Calculated properties

| Compound | Space group | System | Functional | Calculated bandgap [eV] | lab value |
|---|---|---|---|---|---|
| Na9Ga4 | Cmcm | +2% biaxial strain in the (001) plane | DFT-r2SCAN | 0.00 | - |
| As3GaIn2 | Imm2 | in the unit cell of In2GaP3 | DFT-PBEsol | 0.37 | - |
| BiTeCl (bismuth telluride chloride) | P6_3mc | +1% isotropic strain within the (0001) plane | HSE06@PBE | 1.60 | BiTeCl (P63mc): band gap 0.77 eV (an absorption edge that doping may raise slightly, at 5 K, by infrared transmission, on thin flakes) |
| α-quartz GeO2 | P3221 | - | HSE03 | 5.05 | band gap 6.6 eV (hexagonal, quartz type) |